Calculations on NbSTe (space group P-6m2) with PBE+D3(BJ) (remark: doubtful) yield a density of states within about 0.4 eV of the Fermi energy of 0.841 states/eV per atom. With rev-vdW-DF2, we obtain for a neutral Va(Sb) center (site 1 of 2) in a sheet of GeSb2Se4 (periodic cell with 28 atoms) an out-of-plane distance between the outermost atoms of 10.28 Å, an average outward displacement of the defect's nearest neighbors of -0.069 Å and a largest displacement of a host atom of 0.535 Å. Calculations on an In2AlN3(100) slab (space group Cmc21) (15.3 Å thick film) with LDA yield an electron affinity χ of 4.74 eV. With PBE, we obtain for a neutral Va(W) center (14-fold site) in NbW2Mo2 (space group I4mm) (periodic cell with 25 atoms) an average outward displacement of the defect's nearest neighbors of -0.019 Å and a largest displacement of a host atom of 0.059 Å. With rev-vdW-DF2, we obtain for a sheet of BAs (space group P63/mmc) (3 layers) an electron affinity χ of 5.02 eV. Calculations on Cs9K3In2As6 (space group Pm) with PBE yield a mean separation ⟨d⟩ between cesium and its 11 closest neighbors of 3.997 Å and a mean separation ⟨d⟩ between potassium and its 11 closest neighbors of 3.935 Å. With HSEsol, we obtain for Zn2InGa3Te8 (space group C2) a computed E_gap of 1.68 eV. With PBEsol, we obtain for an ordered PbS0.5Te0.5(010) slab (space group C2/m) (11.0 Å thick film) an IP of 4.50 eV. With PBEsol, we obtain for an In2GaP3(11-20) slab (space group P3m1) (4.1 Å thick film) an average nearest-neighbor distance of 2.390 Å, a slab thickness d between the centres of the outermost atoms of 2.655 Å and a shortest interatomic contact of 2.287 Å. With SCAN, we obtain for Mo2Ta2S7Se (space group P3m1) (remark: doubtful) a density of states within about 0.4 eV of the Fermi energy of 0.321 states/eV per atom. With PBE, we obtain for a ZrSnTe(100) slab (space group P4/nmm) (6.2 Å thick film) (remark: doubtful) a density of states within about 0.2 eV of the Fermi energy of 0.920 states/eV per atom. With PBE, we obtain for a (010) film of NbMo (about 9 Å thick ({110} on the underlying cubic axes)) a lattice constant a of 3.233 Å, a b-axis length of 4.527 Å, an average nearest-neighbor distance of 2.732 Å and an out-of-plane distance between the outermost atoms of 6.919 Å. Calculations on a neutral Va(Co) center in ScCoTe (space group P-43m) (vs. pure elements, 24 atoms/cell) with WC (remark: doubtful: it includes the strain energy of another functional's geometry) yield an E_f of 0.09 eV. Calculations on a 2D sheet of SnZnSe2 (space group R3m) (2 monolayers) with rev-vdW-DF2 yield a directional harmonic mean hole mass ⟨1/m_h*⟩⁻¹ of 0.985 m0. Calculations on a PdCu5(100) slab (space group C2/m) (6.3 Å thick film) with MEAM (force field) yield a specific surface energy of 1.02 J/m^2. Calculations on Pb3S2Se (space group P-3m1) with LDA yield a bulk modulus B_0 of 62 GPa. With PBEsol, we obtain for an ordered Ge0.5Si0.5O2(110) slab (space group I41md) (4.3 Å thick film) an IP of 8.69 eV. In the lab, TaS2 (P63/mmc) shows a work function of 5.6 eV. With r2SCAN, we obtain for a sheet of 2H-TaS2 (space group P63/mmc) (1 layer) an electron work function of 6.04 eV. Calculations on a 2D sheet of W3S5Se (space group Cm) (2 monolayers) with PBE+D3(BJ) (remark: doubtful) yield an IP of 4.86 eV. Calculations on ordered Si0.25Ge0.75O2 (space group P1) with MACE-MPA-0 (machine-learned potential) yield a ΔE_f of -2.05 eV/atom. Calculations on a neutral Zn(Al) center (next to 10 Al and 2 Zn) in Zn2Al5 (space group C2/m) (35-atom cell, Zn-rich growth conditions) with PBE yield an E_f of 0.11 eV. With PBEsol, we obtain for a HfZrCN(11-20) slab (space group R3m) (9.8 Å thick film) a density of states within about 0.2 eV of the Fermi energy of 0.381 states/eV per atom. Calculations on the (110) surface of B2 CoAl (space group Pm-3m) (4.0 Å film) with PBEsol yield an electron work function of 4.62 eV. Calculations on a Bi(Si) center in thortveitite-type Y2Si2O7 (substituted fraction x = 1/6) with PBEsol yield a lattice constant a of 6.893 Å, a b-axis length of 9.118 Å, a unit-cell edge length c of 4.836 Å, an average distance from the impurity site to the 4 nearest atoms of 2.075 Å and a relative variation of the volume per atom of 3.837 %. As measured, bulk InAs0.4Sb0.6 (alloy, F-43m) has an optical gap of 0.1 eV (298 K, approximate composition of gap minimum; may be raised by Moss-Burstein shift, optical absorption). With LAK, we obtain for an ordered InAs0.4Sb0.6(100) slab (space group I-4m2) (4.6 Å thick film) a computed E_gap of 1.16 eV. Calculations on ordered Hf0.5Zr0.5Se2 (space group P-3m1) with LDA yield a computed electronic gap between occupied and empty levels of 0.152 eV. Calculations on CuSnO2 (space group P4/nmm) with PBEsol yield a density of states within about 0.2 eV of the Fermi energy of 0.326 states/eV per atom. With PBEsol+U, we obtain for the (100) surface of TiSiO4 (space group Cmmm) (6.3 Å film) a computed E_gap of 3.65 eV. Calculations on LaCeO2Te (space group I4mm) with MACE-MPA-0 (machine-learned potential) yield an elastic stiffness coefficient c44 of 30.25 GPa. With MACE-MPA-0 (machine-learned potential), we obtain for a beta-Sn3N4(0001) slab (8.6 Å thick film) a specific surface energy of 1.29 J/m^2. When K (Im-3m) is measured, the shear modulus is 1.3 GPa (bcc), the Young's modulus is 3.4 GPa and the C44 is 1.88 GPa (single crystal, 298 K, adiabatic). With r2SCAN, we obtain for bcc K a density of states within about 0.4 eV of the Fermi energy of 0.721 states/eV per atom, an isotropic shear modulus μ (Hill approximation) of 1.37 GPa, a VRH Young's modulus of 3.65 GPa and an elastic stiffness coefficient c44 of 2.75 GPa. Calculations on Ga3SbS4 (space group I4/mmm) with PBEsol (remark: without LO-TO splitting) yield an ω_max(Γ) of 199 cm^-1.